KVO3 (potassium vanadium trioxide) [Pbcm, #57] | HSE06 | theoretical E_gap 4.66 eV [experiment: band gap = 3.1 eV (powder, 295 K, diffuse reflectance)]
As2O5 (arsenic anhydride) [P21/c, #14] | HSE06 | theoretical E_gap 3.28 eV